crystal & symmetry & system & method & IP [eV] & measured \\
\hline
orthorhombic Hg$_2$Zn$_3$S$_4$Se & Imm2 & (010) surface plane, slab thickness = 5.9 Å & DFT-HSE06 & 5.9 & - \\
sphalerite (ZnS) & - & (110) surface plane, slab thickness = 7.7 Å & DFT-r2SCAN & 6.3 & ionisation energy 7.5 eV ((110) face, photoemission) \\
zinc-blende InSb & F-43m & (110) surface, 4.7 Å film & DFT-PBE & 4.8 & ionisation energy 4.77 eV (single crystal, (110) face, photoelectric threshold) \\
SbPO4 & P21/m & (010) surface, 7.3 Å film & DFT-PBEsol & 6.9 & - \\
SnSiGe2 & P3m1 & (11-20) surface, 8.2 Å film, hydrogen-capped & DFT-PBEsol & 4.7 & - \\
delta-GaSe & - & freestanding sheet, number of layers: 3 & DFT (LDA) & 5.5 & GaSe (P-6m2): ionisation energy 5.4 eV (ultraviolet photoemission in ultrahigh vacuum) \\
Mg$_4$I$_3$Br$_5$ & - & freestanding sheet & TPSS & 6.6 & - \\
rutile MgF$_2$ & - & (110) surface plane, slab thickness = 13.1 Å & DFT-PBE & 8.9 & - \\